Simulation summary

| crystal | symmetry | case | experiment | theory | result |
|---|---|---|---|---|---|
| Nb7Ge | I4/mmm, No. 139 | - | - | DFT-r2SCAN | lattice parameter a 4.653 Å; unit-cell parameter c 13.05 Å; density ρ 8.498 g/cm3; ⟨dNN⟩ 2.834 Å; smallest first-neighbour distance of germanium 2.853 Å; largest Ge–ligand distance in the first coordination shell 2.853 Å |
| GeSi6C6Sn | R3m, No. 160 | - | - | DFT-r2SCAN | lattice parameter a 3.219 Å; unit-cell parameter c 57.44 Å; density ρ 4.174 g/cm3; ⟨dNN⟩ 1.925 Å |
| Mg5TeSe4 | Immm, No. 71 | biaxially strained by +2% in the (100) plane | - | DFT-HSE06 | lattice parameter a 3.882 Å; unit-cell parameter b 5.678 Å; unit-cell parameter c 20.05 Å; density ρ 4.248 g/cm3; ⟨dNN⟩ 2.735 Å; smallest first-neighbour distance of selenium 2.701 Å |
| As2S2Se | R3m, No. 160 | biaxially strained by -0.5% in the (0001) plane | - | HSE06+D3 | lattice parameter a 3.618 Å; unit-cell parameter c 27.66 Å; density ρ 4.655 g/cm3; ⟨dNN⟩ 2.545 Å; smallest first-neighbour distance of selenium 2.563 Å; largest Se–ligand distance in the first coordination shell 2.563 Å |
| InGaTe2 | I222 | - | - | DFT-PBEsol | lattice parameter a 6.844 Å; unit-cell parameter b 8.128 Å; unit-cell parameter c 8.178 Å; density ρ 6.421 g/cm3; ⟨dNN⟩ 2.863 Å; smallest separation between any gallium atom and another atom 2.667 Å |
| Hg8SeTe7 | Pmm2 | +1.2% biaxial strain in the (001) plane | - | DFT-r2SCAN | lattice parameter a 4.679 Å; unit-cell parameter b 9.364 Å; unit-cell parameter c 12.79 Å; density ρ 7.635 g/cm3; ⟨dNN⟩ 2.813 Å; smallest first-neighbour distance of tellurium 2.835 Å |
| TiPd3Au2 | Cmmm, No. 65 | - | - | DFT-r2SCAN | lattice parameter a 4.023 Å; unit-cell parameter b 12.13 Å; unit-cell parameter c 3.860 Å; density ρ 13.42 g/cm3; ⟨dNN⟩ 2.743 Å |
| LiNbO3-type zinc metastannate | - | biaxially strained by +0.75% in the (11-20) plane | unstrained ZnSnO3 (R3c): a = 5.262, c = 14.003 Å (powder) | DFT-HSE06 | lattice parameter a 5.295 Å; unit-cell parameter c 14.15 Å; density ρ 6.777 g/cm3; ⟨dNN⟩ 2.014 Å; smallest first-neighbour distance of oxygen 2.004 Å; largest O–ligand distance in the first coordination shell 2.354 Å |
| ThCr2Si2-type SmCo2P2 | - | - | - | DFT-PBEsol | lattice parameter a 3.803 Å; unit-cell parameter c 9.624 Å; density ρ 7.878 g/cm3; ⟨dNN⟩ 2.368 Å; smallest first-neighbour distance of samarium 2.972 Å; largest Sm–ligand distance in the first coordination shell 3.067 Å |
| Cu2ZrTe3 | Imm2 | at 2 GPa | - | DFT-r2SCAN | lattice parameter a 4.299 Å; unit-cell parameter b 12.69 Å; unit-cell parameter c 6.110 Å; density ρ 5.989 g/cm3; ⟨dNN⟩ 2.583 Å; mean distance between the zirconium site and the 4 closest atoms 2.760 Å |
| Co4PtAl5 | P4/mmm, No. 123 | biaxially strained by +1.6% in the (001) plane | - | DFT-r2SCAN | lattice parameter a 2.849 Å; unit-cell parameter c 14.85 Å; density ρ 7.795 g/cm3; ⟨dNN⟩ 2.483 Å; smallest first-neighbour distance of platinum 2.672 Å; largest Pt–ligand distance in the first coordination shell 2.849 Å |
| Cu2O (cuprous oxide) | Fd-3m, No. 227 | - | Cu2O (Pn-3m): density = 6 g/cm³ (293 to 298 K) | DFT-HSE06 | lattice parameter a 8.450 Å; density ρ 3.151 g/cm3; ⟨dNN⟩ 1.829 Å |
| Pr4Ni4CuAs8 | Amm2 | - | - | DFT-PBE | lattice parameter a 5.842 Å; unit-cell parameter b 5.842 Å; unit-cell parameter c 19.33 Å |
| V2RhSbO6 | P1, No. 1 | - | - | PBE+U | lattice parameter a 5.342 Å; unit-cell parameter b 5.640 Å; unit-cell parameter c 7.852 Å |
| Ba2CaV2O7 | Cmc2_1, No. 36 | - | - | PBE+U | lattice parameter a 20.64 Å; unit-cell parameter b 5.664 Å; unit-cell parameter c 5.676 Å |
| Ru4NiAl5 | C2/m, No. 12 | -3% strain applied along the [010] axis | - | DFT-r2SCAN | lattice parameter a 12.69 Å; unit-cell parameter b 4.062 Å; unit-cell parameter c 5.161 Å; density ρ 7.763 g/cm3; ⟨dNN⟩ 2.514 Å; smallest first-neighbour distance of aluminum 2.493 Å |
| TiZrSnS6 | R3 | - | - | r²SCAN+rVV10 | lattice parameter a 6.230 Å; unit-cell parameter c 17.59 Å; density ρ 3.792 g/cm3; ⟨dNN⟩ 2.476 Å |
| EuFCl | P4/nmm, No. 129 | +2% strain applied along the [001] axis | unstrained EuFCl (PbFCl type, P4/nmm): a = 4.098 Å | DFT-PBEsol | lattice parameter a 3.981 Å; unit-cell parameter c 7.042 Å; density ρ 6.142 g/cm3; ⟨dNN⟩ 2.650 Å; smallest first-neighbour distance of chlorine 3.003 Å; largest Cl–ligand distance in the first coordination shell 3.461 Å |
| ZrNb3CrN5 | R3m, No. 160 | - | - | DFT-r2SCAN | lattice parameter a 3.115 Å; unit-cell parameter c 38.03 Å; density ρ 7.669 g/cm3; ⟨dNN⟩ 2.173 Å |
| Li2CaPbCl6 | R3 | +1.5% uniaxial strain along [0001] | - | DFT-HSE06 | lattice parameter a 6.803 Å; unit-cell parameter c 18.60 Å; density ρ 3.167 g/cm3; ⟨dNN⟩ 2.547 Å; smallest first-neighbour distance of chlorine 2.440 Å; largest Cl–ligand distance in the first coordination shell 2.908 Å |
| HfMoSn2Se8 | C2/m, No. 12 | biaxially strained by -1.5% in the (010) plane | - | r²SCAN+rVV10 | lattice parameter a 11.91 Å; unit-cell parameter b 7.484 Å; unit-cell parameter c 8.843 Å; density ρ 6.453 g/cm3; ⟨dNN⟩ 2.623 Å; smallest first-neighbour distance of molybdenum 2.591 Å |
| Ga3Se2S | P3m1 | -1.5% biaxial strain in the (0001) plane | - | HSE06+D3 | lattice parameter a 3.647 Å; unit-cell parameter c 24.44 Å; density ρ 4.708 g/cm3; ⟨dNN⟩ 2.399 Å; smallest first-neighbour distance of gallium 2.346 Å; largest Ga–ligand distance in the first coordination shell 2.456 Å |
| Ga2Al3P5 | Cm, No. 8 | +1.5% strain applied along the [100] axis | - | DFT-r2SCAN | lattice parameter a 13.00 Å; unit-cell parameter b 3.860 Å; unit-cell parameter c 9.476 Å; density ρ 3.029 g/cm3; ⟨dNN⟩ 2.368 Å; smallest first-neighbour distance of aluminum 2.366 Å |
| ZrPtSi | Pnma, No. 62 | +2% strain applied along the [001] axis | ZrPtSi (Pnma): a = 6.597, b = 3.902, c = 7.539 Å (quoted from experiment, on the paper's own axes) | DFT-r2SCAN | lattice parameter a 6.602 Å; unit-cell parameter b 3.886 Å; unit-cell parameter c 7.715 Å; density ρ 10.55 g/cm3; ⟨dNN⟩ 2.583 Å; smallest first-neighbour distance of platinum 2.494 Å |
| FeCoPtNi | P2/m, No. 10 | - | - | DFT-PBEsol | lattice parameter a 4.346 Å; unit-cell parameter b 2.632 Å; unit-cell parameter c 4.404 Å; density ρ 12.76 g/cm3; ⟨dNN⟩ 2.540 Å; conventional unit-cell parameter β 107.8 deg |
| CH6F6N3As | R-3m | at 3 GPa | - | r²SCAN+D3(BJ) | lattice parameter a 8.132 Å; unit-cell parameter c 14.96 Å; density ρ 2.896 g/cm3; relative change in volume ΔV/V0 -10.77 % |
| NaScAs2O7 | C2, No. 5 | biaxially strained by +2% in the (001) plane | NaScAs2O7 (C2): a = 6.959, b = 8.712, c = 4.817 Å (single crystal, 293 K, single-crystal X-ray diffraction, on the paper's own axes) | DFT-HSE06 | lattice parameter a 7.116 Å; unit-cell parameter b 8.965 Å; unit-cell parameter c 4.760 Å; density ρ 3.693 g/cm3; ⟨dNN⟩ 1.777 Å; smallest first-neighbour distance of arsenic 1.669 Å |
| C20H16Br2 | P-1 | - | - | HSE06+D3 | lattice parameter a 4.435 Å; unit-cell parameter b 7.494 Å; unit-cell parameter c 12.51 Å; density ρ 1.707 g/cm3; ⟨dNN⟩ 1.180 Å; smallest first-neighbour distance of carbon 1.082 Å |
| TiCo4Al3 | P4/mmm, No. 123 | biaxially strained by -2.4% in the (110) plane | - | DFT-r2SCAN | lattice parameter a 5.630 Å; unit-cell parameter c 2.852 Å; density ρ 6.703 g/cm3; ⟨dNN⟩ 2.415 Å; smallest first-neighbour distance of cobalt 2.415 Å; largest Co–ligand distance in the first coordination shell 2.487 Å |
| C18H4Cl4As4S4 | P-1, No. 2 | pressurized to 1 GPa | - | r²SCAN+D3(BJ) | lattice parameter a 6.920 Å; unit-cell parameter b 8.281 Å; unit-cell parameter c 9.863 Å; density ρ 2.595 g/cm3; ⟨dNN⟩ 1.453 Å; smallest first-neighbour distance of hydrogen 1.081 Å |
| HfSnS3Se | Cm | -1.6% uniaxial strain along [010] | - | r²SCAN+D3(BJ) | lattice parameter a 13.69 Å; unit-cell parameter b 3.608 Å; unit-cell parameter c 6.438 Å; density ρ 5.566 g/cm3; ⟨dNN⟩ 2.550 Å; smallest first-neighbour distance of selenium 2.671 Å |
| HfZrTiNi4As3P | Pm, No. 6 | biaxially strained by -1% in the (001) plane | - | DFT-r2SCAN | lattice parameter a 6.204 Å; unit-cell parameter b 3.671 Å; unit-cell parameter c 7.186 Å; density ρ 8.199 g/cm3; ⟨dNN⟩ 2.413 Å; smallest first-neighbour distance of arsenic 2.339 Å |